C16H28N2O4 in P-1, No. 2; r2SCAN+rVV10; volume per atom: 8.0 Å³ per atom
Ca3FeRhO6 in R-3c, No. 167; r2SCAN+U; volume per atom: 11.8 Å³ per atom [observed: volume = 11.94 Å³/atom (diffraction)]
KYSnBr6 in P-31c, No. 163; r2SCAN+rVV10; volume per atom: 36.1 Å³ per atom
PbScO2F in P4mm, No. 99; r2SCAN meta-GGA; volume per atom: 14.6 Å³ per atom
PtGa2Al in Cmcm; r2SCAN meta-GGA; volume per atom: 16.4 Å³ per atom
KCaHF2 in P4/mmm, No. 123; r2SCAN meta-GGA; volume per atom: 17.3 Å³ per atom
RbPu2Cl5 in I4/mcm; r2SCAN+rVV10; volume per atom: 26.4 Å³ per atom
CuPuBr5 in C2/c, No. 15; r2SCAN+rVV10; volume per atom: 33.0 Å³ per atom